| crystal | space group | theory | remark | calculated electronic band gap [eV] | measured |
|---|---|---|---|---|---|
| V6O13 | C2/m | r2SCAN meta-GGA | - | 0.00 | V6O13 (phase not stated): band gap = 0.12 eV (100 K, insulating phase, approximate, angle-integrated photoemission gap, soft X-ray photoemission) |
| LaPt3S4 | No. 223 | DFT-LDA | - | 0.00 | - |
| As2TeSe2 | No. 12 | HSE06 hybrid DFT | - | 1.11 | As2TeSe2 (amorphous): optical gap = 1.0 eV (298 K, photon energy where absorption coefficient is about 8 cm-1, optical transmission) |
| CaPb7Zr4Ti4O24 | No. 42 | r2SCANh | - | 3.36 | - |
| CuScSnS3 | No. 36 | HSE06 hybrid DFT | - | 1.96 | - |
| MgPd14Sn | No. 123 | r2SCAN meta-GGA | - | 0.00 | - |
| brownmillerite Ba2In2O5 | - | DD-RSH-CAM with spin-orbit coupling | - | 3.26 | optical gap = 2.94 eV (at an unstated temperature, by diffuse reflectance spectroscopy, on a polycrystal) |
| W3O8 | No. 55 | HSE06 hybrid DFT | - | 0.00 | - |
| IrCu | No. 166 | r2SCAN meta-GGA | - | 0.00 | - |
| Mg3SeS2 | No. 9 | DD-RSH-CAM with spin-orbit coupling | - | 5.02 | - |
| MgScAlO4 | No. 12 | HSE06 hybrid DFT | - | 6.06 | - |
| Cd2ZnTe2Se | No. 36 | HSE06+D3 | - | 1.85 | - |
| CuMg30AlO32 | No. 123 | HSE06 hybrid DFT | - | 3.54 | - |
| CaGa2Sb2 | No. 166 | r2SCAN meta-GGA | - | 0.00 | - |
| perovskite LaLuO3 | - | DD-RSH-CAM with spin-orbit coupling | - | 7.56 | optical gap = 5.6 eV (at an unstated temperature, on a single crystal) |
| La10Bi8O27 | No. 1 | HSE06 hybrid DFT | - | 2.31 | - |
| chalcopyrite CuGaTe2 | - | r2SCAN+rVV10 | - | 0.75 | band gap = 1.23 eV (chalcopyrite) |
| YAgTe2 | No. 113 | G0W0 with spin-orbit coupling | - | 1.65 | - |
| Nb2Sb4O15 | P21 | an optimally tuned hybrid with spin-orbit coupling | - | 4.19 | - |
| Hf2CoCuSn2 | No. 115 | r2SCAN meta-GGA | - | 0.32 | - |
| triclinic Mg2B2O5 | - | r2SCAN meta-GGA | - | 6.06 | - |
| ZrTe5 | No. 63 | HSE06 hybrid DFT | - | 0.00 | band gap = 0.01 eV (orthorhombic Cmcm, single crystal, 2 K, magneto-optical transmission) |
| Sm2Si2O7 | No. 227 | HSE06 hybrid DFT | 4f levels left out | 6.47 | - |
| Ba4Zr3TiO12 | No. 123 | HSE06 hybrid DFT | - | 3.35 | - |
| Y2Mo4O15 | No. 14 | an optimally tuned hybrid with spin-orbit coupling | - | 5.74 | optical gap = 3.5 eV (roughly, from a Tauc plot for an indirect gap, at an unstated temperature, by diffuse reflectance, on a powder) |
| GdGaF6 | No. 148 | HSE06 hybrid DFT | - | 8.95 | - |
| PdPS | Pbcn | HSE06 hybrid DFT | - | 1.81 | band gap = 1.45 eV |
| Fe2TiO5 | No. 2 | HSE06 hybrid DFT | - | 3.24 | Fe2TiO5 (Cmcm): band gap = 2.18 eV |
| La16Bi15AlO48 | No. 146 | B3LYP | - | 4.78 | - |
| In2TeSe2 | No. 166 | HSE06 hybrid DFT | - | 0.00 | - |
| Al2SnO4 | Ama2 | HSE06 hybrid DFT | - | 4.67 | - |
| Mg5Zn6 | No. 65 | r2SCAN meta-GGA | - | 0.00 | - |